Calculated properties

GaCsH4 [Pnma, #62], neutral cesium interstitial (Cs_{i}), 48-site supercell by HSE06 => theoretical widest DOS gap near the Fermi level EF 5.413 eV, theoretical gap between the highest occupied and lowest unoccupied levels 0.116 eV, largest local magnetic moment (spin contribution) 0.038 μ_B
Al2SnO4 [Ama2, #40], neutral oxygen vacancy (VO) (site 1 of 3), 42-site supercell by HSE06 => theoretical widest DOS gap near the Fermi level EF 3.368 eV, theoretical gap between the highest occupied and lowest unoccupied levels 3.368 eV
ordered PbS0.5Se0.5 [Pm, #6], nitrogen at the sulfur position (NS) (site 2 of 3), 1 out of 6 by vdW-DF => theoretical widest DOS gap near the Fermi level EF 0.457 eV, theoretical gap between the highest occupied and lowest unoccupied levels 0.000 eV [expt.: undoped PbS0.5Se0.5 (alloy, Fm-3m): band gap 0.33 eV (300 K)]
Ag6SiSO8 [I41/amd, #141], tantalum at the silver position (TaAg) (5-fold site), 1 out of 12 by PBEsol => theoretical widest DOS gap near the Fermi level EF 0.357 eV, theoretical gap between the highest occupied and lowest unoccupied levels 0.000 eV
FePdCl4 [I-4, #82] by HSEsol => theoretical widest DOS gap near the Fermi level EF 2.146 eV, theoretical gap between the highest occupied and lowest unoccupied levels 2.146 eV, largest local magnetic moment (spin contribution) 3.590 μ_B
Al3GaIn2Sb6 [Pm, #6], germanium at the antimony position (GeSb) (site 4 of 6), 1 out of 24 by HSE06 => theoretical widest DOS gap near the Fermi level EF 0.996 eV, theoretical gap between the highest occupied and lowest unoccupied levels 0.000 eV
akimotoite (magnesium metasilicate), ruthenium at the magnesium position (RuMg), 1 out of 14 by AM05 (remark: doubtful) => theoretical widest DOS gap near the Fermi level EF 2.829 eV [expt.: undoped MgSiO3 (enstatite, Pbca): band gap 8.8 eV (300 K, normal-incidence specular reflectance)]
chalcopyrite zinc silicon arsenide by evGW0@PBEsol => theoretical widest DOS gap near the Fermi level EF 1.305 eV, theoretical gap between the highest occupied and lowest unoccupied levels 1.305 eV [expt.: band gap 1.7 eV (chalcopyrite, 298 K)]